First-principles data

orthorhombic barium titanate (+3% biaxial strain in the (001) plane, other dimensions held) was studied in PBE0, where its calculated min. direct gap equals 4.817 eV. Experimentally, unstrained BaTiO3 (tetragonal, P4mm) has a smallest direct gap of 3.05 eV (single crystal, 298 K, from k^2 extrapolation, optical absorption edge).
Within HSE06+D3(BJ), tetragonal ordered In0.5Ga0.5P (P-4m2) (on the lattice of InGaAs2) is found to have a calculated min. direct gap of 0.773 eV. When unstrained In0.5Ga0.5P (alloy, F-43m) is measured, the band gap is 1.9 eV (295 K).